Computed values

Compound & Space group & System & Theory & Result & experiment \\
\hline
Rh3Ni3Ti2 & R-3m, no. 166 & - & PET-OMat-S (machine-learned potential) & bulk modulus K 212 GPa & - \\
Al3Ag4La & R-3m, no. 166 & on the lattice of LaPd4Al3 & vdW-DF-C09 & electronic DOS in a window of about ±0.2 eV centered on the Fermi energy 0.381 states/eV per atom & - \\
HgMg2Se2Te & Cm, no. 8 & - & QSGW & calculated minimum vertical band gap 2.756 eV & - \\
GaCdAgTe2Se & Cc, no. 9 & +3% biaxial strain in the (100) plane, other dimensions held & HSE & mean nearest-neighbor separation 2.624 Å; shortest Cd nearest-neighbour distance 2.746 Å; longest Cd bond length in the first coordination shell 2.959 Å & - \\
C6Cl4S4 & P2_1/c, no. 14 & - & HSE06+D3(BJ) & me* 1.30 m_0 & - \\
Cu5Mo & P-62m, no. 189 & - & TM & ΔHf 0.23 eV/atom & - \\
Al2CrNb3C2 & P3m1, no. 156 & - & GGA-PBEsol & a-axis lattice constant 3.039 Å; unit-cell parameter c 13.48 Å; volumetric mass density 6.297 g/cm3; mean nearest-neighbor separation 2.265 Å & - \\
MgUSr2O6 & Fm-3m, no. 225 & - & GGA-PBEsol & volumetric mass density 6.444 g/cm3; mean nearest-neighbor separation 2.212 Å; a-axis lattice constant 8.193 Å; avg. NN distance at the Mg site (6 neighbors) 2.039 Å & - \\
Ga2In2STe5 & Cm, no. 8 & +3% biaxial strain in the (100) plane & DFT-LDA & electronic DOS in a window of about ±0.2 eV centered on the Fermi energy 0.108 states/eV per atom & - \\
CuNiY & Pmma, no. 51 & - & DFT-LDA & bulk modulus K 108 GPa & - \\
Ba2BiTaO6 & R-3 & at 6 GPa & HSE06@PBE & calculated minimum vertical band gap 3.542 eV & Ba2BiTaO6 (R-3): band gap = 3.2 eV (film, 40 nm, optical absorption) \\
NiSi2P3 & Cm, no. 8 & Cm order & MACE-MPA-0 (machine-learned potential) & ΔHf -0.26 eV/atom & - \\